DFT results

Ta5Pt (space group Cmmm) by DFT (PBEsol) => calculated energy band gap 0.00 eV
ZrTiGe₂ (space group P2/m) by PET-OMat-S (machine-learned potential) => average volume per atom 17.8 Å3/atom
BaCd₂ (space group Fd3̄m) by SevenNet-0 (machine-learned potential) => average volume per atom 32.0 Å3/atom
PdSe₂I₆ (space group P1̄), at 4 gigapascals by DD-r²SCANH => calculated Eg (direct) 0.790 eV
CoNiCuAl₃ (space group P3m1), +0.8% biaxial strain parallel to (112̄0) by DFT (PBEsol) => DOS within ~0.2 eV of EF 0.419 states/eV per atom, directionally averaged bare plasma frequency 4.956 eV, direction-averaged resistivity scaling figure of merit (ρ0λ) 11.58 10⁻¹⁶ Ω m², energy difference ΔE with respect to the unstrained lattice 1.530 meV/atom, mean in-plane stress σ∥ (positive = tensile) 2.512 GPa
CuAl₅ (space group C2/m) by EAM (force field) => incompressibility 95 GPa
Ru₂GeSb (space group Pmc2₁) by r2SCAN meta-GGA => resistivity ρ at 300 K 86.8 micro-ohm cm
TiCu₂Al (space group P2/m) by DFT (PBEsol) => calculated energy band gap 0.00 eV
Cd2MgSe2Te (space group Immm) by r²SCAN+rVV10 => E_form -0.79 eV atom⁻¹
TiTaGaC (space group P3̄m1) by MACE-MPA-0 (machine-learned potential) (remark: without LO-TO splitting) => highest optical phonon frequency at Γ 580 cm^-1
AgCd₂InS₄ (space group I4̄2m), at 6 gigapascals by SevenNet-l3i5+D3(BJ) (machine-learned potential) => average volume per atom 22.8 Å3/atom
V₂NbSi₂ (space group P4/mbm) by DFT-LDA => E_form -0.53 eV atom⁻¹
Sc₃Pt₂Zn (space group P4/mmm) by MS1 (remark: doubtful) => DOS within ~0.2 eV of EF 0.469 states/eV per atom
anatase hafnium dioxide (space group I4₁/amd), at 6 gigapascals by r²SCAN-L => average volume per atom 13.5 Å3/atom; vs measured: HfO2 (P21/c) at ambient pressure: volume 11.53 Å³/atom (diffraction)
NbZn₂Ga (space group P4/mmm), -1.5% [100] uniaxial strain by PET-OMat-S (machine-learned potential) => energy difference ΔE with respect to the unstrained lattice 1.937 meV/atom, uniaxial normal stress (compression negative) -2.629 GPa
Zn2SiO4 (space group I-42m) by vdW-DF => conduction-band effective mass 0.35 m_e
LiIrAs2O6 (space group R3) by DFT-LDA (remark: doubtful: it relaxed to a cell whose proportions differ from the given one's by over 8%) => orientationally averaged effective hole mass (harmonic average) 2.910 m_e
K₂NiCl₄ (space group P4/mmm) by DFT (PBEsol) (remark: doubtful) => conduction-band effective mass 1.34 m_e
Ba₂IrH₅ (space group I4mm) by PET-OMAD-S (machine-learned potential) (remark: without LO-TO splitting) => highest optical phonon frequency at Γ 1871 cm^-1
Ni7Ge (space group Fm-3m) by MS-B86bl => E_form -0.15 eV atom⁻¹
Hg₃S₂Se (space group P31m) by PET-OMat-S (machine-learned potential) => incompressibility 45 GPa
Zr₂TeS (space group Pmc2₁) by HSE06 hybrid DFT => incompressibility 88 GPa
Zr₂W₃Al (space group R3̄m) by DFT (PBEsol) => bulk resistivity × MFP, basal plane 8.644 10⁻¹⁶ Ω m², ν_VRH 0.324, longitudinal sound velocity vl (polycrystalline) 4.981 km/s, transverse sound velocity vt of the polycrystalline aggregate 2.539 km/s, θD from elastic constants 324.7 K
nickel monosilicide (NiSi) (space group P6₃/mmc) by DFT-LDA => DOS within ~0.2 eV of EF 0.481 states/eV per atom, average Fermi velocity 7.080 10⁵ m/s
AgAuIn₄ (space group P4/mmm) by r2SCAN meta-GGA => resistivity ρ at 300 K 8.8 micro-ohm cm
Ag₂SOH₂ (space group Pmn2₁) by DFT (PBEsol) (remark: doubtful) => ε∞ (isotropic average) 6.330, direction-averaged n(0) 2.516
VTaC (space group R3m) by SevenNet-l3i5 (machine-learned potential) (remark: without LO-TO splitting) => highest optical phonon frequency at Γ 664 cm^-1
Zn4Si (space group I-42m) by DFT-LDA => DOS within ~0.2 eV of EF 0.294 states/eV per atom
Ti₄Pd₃PtGe₄ (space group P4̄3m) by r2SCAN meta-GGA => signed birefringence (nε − nω) 0.000
pyrite-type germanium oxide by DFT (PBEsol) (remark: without LO-TO splitting) => highest optical phonon frequency at Γ 685 cm^-1; vs measured: GeO2 (rutile, P42/mnm): highest zone-centre phonon 870 cm⁻¹ (B2g Raman)
LaNi2SbAs (space group Cmcm) by HISS => DOS within ~0.2 eV of EF 0.283 states/eV per atom
Sn₃HgSeTe₃ (space group Amm2) by DFT (PBEsol) => incompressibility 32 GPa